Benchmark for CaPtAl (Pnma)

Volume: lab: 19.82 Å³/atom (293 K, diffraction) | calculated: r2SCAN meta-GGA 19.9 Å³/atom; DFT (PBEsol) 19.54 Å³/atom; PET-OMat-S (machine-learned potential) 20.32 Å³/atom; DFT (PBE) 20.27 Å³/atom